DFT results

ordered GeS0.5Se0.5, sheet, in-plane uniaxial ε = +2%, ⊥ shortest lattice translation
functional: HSE06@PBE
CBM depth below vacuum: 3.08 eV

A15 V3Pt in #223, uniaxial strain ε = +3% along [001]
functional: PET-OMat-S (machine-learned potential)
V/N: 14.1 Å³ per atom
lab value: unstrained V3Pt (Pm-3n): volume 13.89 Å³/atom (diffraction)

Ag2Cu3NiSn2 in #6
functional: PET-OMat-S (machine-learned potential)
remark: without LO-TO splitting
top zone-centre optical mode: 190 cm^-1

ZrSn2S6, sheet
functional: LAK
CBM depth below vacuum: 5.58 eV